According to PW91, the (1 0 0) face of monoclinic NiPt$_2$Te$_3$ [C2/m] (t$_{film}$ = 8.3 Å) (remark: doubtful: it includes the strain energy of another functional's geometry) has a surface energy per unit area of 0.47 J m⁻². At the revPBE level, the (11$\bar{2}$0) face of trigonal ordered Mg$_{0.5}$Zn$_{0.5}$O [P3m1] (t$_{film}$ = 9.9 Å) shows a calculated E$_g$ of 2.13 eV. In experiments on Mg0.5Zn0.5O (alloy), the band gap is 4.5 eV (film). According to HSE06@PBE, a 2D sheet of monoclinic SnSSe [P2$_1$/m] (layer count 2) has a calculated E$_g$ of 1.43 eV. In experiments on SnSSe (alloy, P-3m1), the band gap is 1.59 eV (nanostructure, diffuse reflectance). According to DFT-PBEsol, As substituting for Ge (next to 4 Si) in SnSi4Ge5 [Cm] (1 in 15) has a calculated gap between the highest occupied and lowest unoccupied levels of 0.000 eV. At the RPBE level, the (1 0 0) face of orthorhombic NiPdGe$_2$ [Pmn2$_1$] (t$_{film}$ = 7.0 Å) shows a work function φ of 4.37 eV. According to revPBE+D3(BJ), a neutral interstitial H atom in monoclinic ordered SnGe$_{0.5}$Si$_{1.5}$N$_4$ [Pm] (28-atom supercell) has a M$_{tot}$ per cell of 1 Bohr magnetons and a highest spin magnetic moment among all atomic sites of 0.299 Bohr magnetons. According to DFT-PBEsol, P substituting for S in Cu2ZnSnS4 [I-42m] (1 in 16) has a ΔE$_{sub}$ of 1.10 eV. According to DFT-PBEsol, the (1 0 0) face of monoclinic Al$_6$Ni$_2$TaTi$_3$ [P2/m] (t$_{film}$ = 13.5 Å) has a surface energy per unit area of 1.81 J m⁻². At the PBE+D3(BJ) level, the (0001) face of corundum-type In$_2$O$_3$ (t$_{film}$ = 7.4 Å) shows an IP of 6.66 eV. Measurements on In2O3 (Ia-3) find an ionisation energy of 8.15 eV. At the PBE+D3 level, the (11$\bar{2}$0) face of AlN (t$_{film}$ = 6.3 Å) shows an IP of 5.79 eV. As measured, AlN (P63mc) has an ionisation energy of 9.5 eV (air-exposed epitaxial film, unchanged after sputter and anneal, synchrotron ARUPS). At the optB88-vdW level, tetragonal SnGe$_2$N$_4$ [I$\bar{4}$2d] shows a formation energy referenced to the I$\bar{4}$3d phases of Sn$_3$N$_4$ and Ge$_3$N$_4$ of 19.10 meV atom⁻¹. According to PBE+D3, monoclinic AlGaInAs$_3$ [Pm] (remark: doubtful: it includes the strain energy of another functional's geometry) has a formation energy referenced to the Pm phases of In$_2$AlAs$_3$ and Ga$_2$AlAs$_3$ of 7.981 meV atom⁻¹. At the PET-OMAD-S (machine-learned potential) level, a neutral Bi antisite on the Al site in orthorhombic InAlAsBi [Pmm2] (32-site supercell, all Δμ = 0 relative to the elemental phases) shows a defect formation energy of 1.10 eV. At the DFT (LDA) level, 1T-PtSe$_2$ [P$\bar{3}$m1] shows a mean atomic volume of 19.2 Å^3/atom. Measurements on it find a volume of 20.18 Å³/atom (diffraction). According to DFT-PBEsol, the (11$\bar{2}$0) face of trigonal Ni$_2$PdPtSi$_2$ [P3m1] (t$_{film}$ = 5.8 Å) (remark: doubtful: it includes the strain energy of another functional's geometry) has a surface energy per unit area of 1.91 J m⁻². At the CHGNet 0.3.0 (machine-learned potential) level, the (1 0 0) face of orthorhombic NiCoIrSi$_6$ [Imm2] (t$_{film}$ = 3.8 Å) shows a surface energy per unit area of 0.92 J m⁻².